First-principles data

- W2CaSrO8 (space group I-4): HSE06@PBE calculated band gap 6.07 eV
- rock-salt PbTe: r2SCAN+rVV10 calculated band gap 1.02 eV [measured: band gap = 0.31 eV (rock salt, 300 K)]
- Pb4PtRh (space group Cmme), (110) facet, 10.1 Å film: DFT-PBE calculated band gap 0.00 eV
- HfZrGe2O8 (space group I-4): HSE06@PBE calculated band gap 6.10 eV
- rutile TiO2 (space group P42/mnm): DFT-HSE06 calculated band gap 3.26 eV [measured: band gap = 3.0 eV (rutile, bulk)]
- Zn2SSe (space group P3m1), (11-20) surface, 9.6 Å film: HSE06@PBE calculated band gap 3.40 eV
- SnZrHf2Se4Te3S, two-dimensional crystal: DFT-r2SCAN calculated band gap 0.00 eV
- GaInSc2O6 (space group R3): GW (G₀W₀@PBE) calculated band gap 4.79 eV
- chalcopyrite ZnSiAs2: HSE03 calculated band gap 1.61 eV [measured: band gap = 1.7 eV (chalcopyrite, 300 K, direct)]
- InSbTe3, sheet: PBE0@PBE calculated band gap 1.13 eV
- Sb2SSeI2 (space group Pmc21), two-dimensional crystal, 2 layers: DFT (LDA) calculated band gap 1.32 eV
- InTe (space group R3m): PBE0@PBE calculated band gap 1.17 eV [measured: InTe (tetragonal TlSe-type, I4/mcm): band gap = 0.4 eV (77 K, scanning tunnelling spectroscopy)]